Computed values

compound	space group	case	functional	mean atomic volume [Å³/atom]	measured
ZrAl2Si	I-4m2	-	r²SCAN	16	-
tetragonal BaLaO	P4/nmm	-	r²SCAN	39	-
orthorhombic CsBaI3	Cmcm	-	r2SCAN+rVV10	51	-
SbTe2	P-3m1	-	vdW-DF-cx	31	-
orthorhombic LiCa7Pt24O48	Cmmm	-	r²SCAN	12	-
orthorhombic MgIrGe	Pnma	-	r²SCAN	16	-
tetragonal ZrPt5Ga	P4/mmm	-	r²SCAN	16	-
cubic PbZn26S27	F-43m	-	r2SCANh	20	-
cubic Ta2TcOs	Fm-3m	-	r²SCAN	16	-
Ti6Si2B	P-62m	-	r²SCAN	15	volume = 14.86 Å³/atom (diffraction)
face-centered cubic Ir	-	ISPIN = 1	r2SCAN+rVV10	14	Ir (Fm-3m): volume = 14.15 Å³/atom (diffraction)
orthorhombic BaLaGa3O7	Cmm2	-	HSE06	15	-
tetragonal HgZn3Se4	I-42m	-	r2SCAN+rVV10	24	-
Bi2Ga4O9	Pbam	-	r²SCAN	13	volume = 11.52 Å³/atom (293 K, diffraction)
tetragonal Ti3Co2Ga3	P4/mmm	-	r²SCAN	14	-
trigonal Ge2Te3	P-31m	-	r2SCAN+rVV10	30	-
TiNb2C3	P-3m1	-	r²SCAN	11	-
DyTaO4	P2/c	-	r²SCAN	12	volume = 12.36 Å³/atom (diffraction)
orthorhombic Ti15RuN8	Imm2	-	r²SCAN	12	-
monoclinic Ti8C3N2	C2/m	-	r²SCAN	12	-
triclinic V2SiO5	P-1	-	HSE06	10	-
monoclinic FeTi2O5	C2/c	-	r2SCAN+U	11	FeTi2O5 (Cmcm): volume = 11.62 Å³/atom (diffraction)
YAgSb2	P4/nmm	-	r²SCAN	25	-
monoclinic Ba2HgO2Cl2	C2/m	-	optB86b-vdW	24	-